[DFT-PBE] ThAl (Cmcm), (010) surface: work function = 2.81 eV
[Quantum ESPRESSO (PBE, equivalent core)] F-terminated Si–Si(O)(O) dimer under −0.5% strain: Si 2p core-level shift of the right atom = 3.14 eV
[DFT-r2SCAN] SrLaH5 (P4/mmm): net magnetization = 0.00 μB per atom
[DFT-r2SCAN] palladium hafnium sulfide PdHf2S6 (P-3m1, No. 164): net magnetization = 0.00 μB per atom
[r2SCAN+rVV10] hafnium vanadium germanide HfVGe (I4/mmm, No. 139), (001) facet: surface energy per unit area = 2.25 J/m2
[HSE (32% exact exchange) with Kumagai-Oba charge correction] C-doped Al24Ga24N48: depth of the (+1/−1) charge-state transition level = 0.640 eV, U (correlation energy) = 0.320 eV, optical ionization energy = 2.04 eV
[DFT-HSE06] BiTiO3Br (C2/m): calculated Eg (direct) = 3.52 eV
[DFT-r2SCAN] MnAl6 intermetallic (Cmcm, No. 63): heat of formation = -0.12 eV per atom [experiment: formation enthalpy -86.65 kJ/mol]